DFT results

SevenNet-0+D3(BJ) (machine-learned potential) predicts that GaInO3 [Cm] has a formation energy of -1.7 eV/atom.
PBE gives hcp copper a volume of 12 Å³/atom. In the lab, Cu (Fm-3m) shows a volume of 11.83 Å³/atom (diffraction).
PBEsol gives NiCu [P-6m2, No. 187] a mean Fermi velocity of 3.442 10⁵ m/s, a Drude plasma energy (mean over directions) of 5.459 eV, a Drude plasma energy (in the basal plane) of 5.847 eV, a Drude plasma energy (along c) of 4.587 eV, a resistivity times mean free path, ρλ (mean over directions) of 6.763 10⁻¹⁶ Ω m² and a resistivity times mean free path, ρλ (in the basal plane) of 5.731 10⁻¹⁶ Ω m².
PBEsol gives PtNiSi2 [Pmn2_1, No. 31] (pressurized to 3 GPa) a longest distance from Si to its first shell of neighbours of 2.714 Å and a change in volume of -1.544 %.